{"formula": "LaZrPO6", "sg": "P312", "xc": "HLE17", "remark": "doubtful", "hole mass (harmonic mean over directions) [m_e]": 1.471}
{"formula": "Li2CdSiSeSTe2", "sg": "Cm", "xc": "r2SCAN", "remark": "doubtful", "static permittivity": 8.9}
{"formula": "TiRuSi", "sg": "Pnma", "xc": "PBEsol", "elastic Debye temperature [K]": 465.4}
{"formula": "NaScS2", "sg": "R-3m", "case": "on the lattice of NaAlS2", "xc": "GW (G0W0 from r2SCAN)", "computed smallest direct gap [eV]": 4.089}
{"formula": "TiMo3Si2", "sg": "Fmm2", "xc": "vdW-DF3-opt1", "computed band gap [eV]": 0.00}
{"formula": "SnSeTe", "sg": "P-3m1", "case": "+1.5% biaxial strain in the (0001) plane", "xc": "v2-sregTM", "remark": "doubtful", "density of states within about 0.2 eV of the Fermi level [states/eV per atom]": 0.607}
{"formula": "PtZn3", "sg": "I4/mmm", "xc": "r2SCAN", "resistivity at 300 K [μΩ cm]": 10.0}
{"formula": "CsRbPbBrI3", "sg": "Imm2", "xc": "TASK", "mean electron mass [electron masses]": 0.23}
{"formula": "ZrAgPdAu", "sg": "Pmmm", "xc": "PBEsol", "density of states within about 0.2 eV of the Fermi level [states/eV per atom]": 0.739, "mean Fermi velocity [10⁵ m/s]": 4.247, "shear modulus (Hill average) [GPa]": 24.20, "Young's modulus (Hill average) [GPa]": 68.87, "Poisson's ratio (Hill average)": 0.423, "longitudinal speed of sound in a polycrystal [km/s]": 3.891}
{"formula": "Cd7S5Te2", "sg": "R3m", "xc": "Stillinger-Weber (force field)", "lowest optical phonon at the zone centre (negative if imaginary) [cm⁻¹]": 30.76}
{"formula": "Al3AsSb2", "sg": "I-4m2", "case": "+1.5% [001] uniaxial strain", "xc": "PBEsol", "lowest optical phonon at the zone centre (negative if imaginary) [cm⁻¹]": 59.14, "mean lattice thermal conductivity at 300 K [W/(m K)]": 28.24, "lattice thermal conductivity across the c axis at 300 K [W/(m K)]": 30.61, "mean lattice thermal conductivity at 300 K with a single isotope of each element [W/(m K)]": 28.74}
{"formula": "Na2ScInBr6", "sg": "R3", "xc": "PET-MAD-S 1.6 (machine-learned potential)", "energy of formation [eV per atom]": -1.75}
{"formula": "Ta8AlGaGe2", "sg": "P422", "case": "+1.2% biaxial strain in the (001) plane", "xc": "HSE06", "computed band gap [eV]": 0.00}
{"formula": "Ti4SiC2Sb", "sg": "P-6m2", "xc": "PBEsol", "remark": "without LO-TO splitting", "top optical phonon [cm⁻¹]": 627}
{"formula": "AlB2N2P", "sg": "I-4m2", "xc": "r2SCAN", "mean electron mass [electron masses]": 0.35}
{"formula": "Sr2RuGaN", "sg": "P4/mmm", "xc": "r2SCAN", "energy of formation [eV per atom]": -0.44}
{"formula": "GaAlBAs3", "sg": "P3m1", "xc": "PET-OMat-S (machine-learned potential)", "lowest optical phonon at the zone centre (negative if imaginary) [cm⁻¹]": 59.17, "mean lattice thermal conductivity at 300 K [W/(m K)]": 20.10, "lattice thermal conductivity across the c axis at 300 K [W/(m K)]": 21.63, "lattice thermal conductivity along the c axis at 300 K [W/(m K)]": 17.04, "mean lattice thermal conductivity at 300 K with a single isotope of each element [W/(m K)]": 20.37}
{"formula": "germanium(II) telluride (GeTe)", "sg": "R-3m", "xc": "optB88-vdW", "remark": "doubtful: it includes the strain energy of another functional's geometry", "energy of formation [eV per atom]": -0.11, "experimental value": "GeTe (R3m): formation enthalpy -7.8 kcal/mol, or -0.169 eV/atom (298 K)"}
{"formula": "HfThCl8", "sg": "I-4m2", "case": "+1.5% equibiaxial strain in (110), other strain components zero", "xc": "r2SCAN", "energy relative to the unstrained cell [meV/atom]": 2.983, "mean in-plane stress, positive in tension [GPa]": 1.210}
{"formula": "Bi3S3O2", "sg": "I4/mmm", "case": "(001)-plane biaxial strain: +1.6%", "xc": "r2SCAN+D3(BJ)", "lowest optical phonon at the zone centre (negative if imaginary) [cm⁻¹]": -36.00}
{"formula": "BaMn2Bi2", "sg": "I4/mmm", "case": "under 0.5 GPa", "xc": "PBEsol", "density of states within about 0.2 eV of the Fermi level [states/eV per atom]": 0.134, "largest spin moment on one atom [μB]": 3.800, "experimental value": "BaMn2Bi2 (ThCr2Si2-type, I4/mmm) at ambient pressure: ordered moment 3.83 μB (single crystal, for Mn, 4 K, single-crystal neutron diffraction)"}
{"formula": "Sr4PbTe5", "sg": "I4/m", "xc": "PBEsol", "energy of formation [eV per atom]": -1.46}
{"formula": "AcCuF6", "sg": "C2/m", "xc": "r2SCAN+rVV10", "remark": "doubtful", "mean electron mass [electron masses]": 2.89}
{"formula": "half-Heusler TaIrGe", "xc": "PET-OMat-S (machine-learned potential)", "shear modulus (Hill average) [GPa]": 54.22, "Young's modulus (Hill average) [GPa]": 149.4, "elastic constant C11 [GPa]": 253.5, "elastic constant C12 [GPa]": 178.0, "elastic constant C44 [GPa]": 69.13, "Poisson's ratio (Hill average)": 0.378}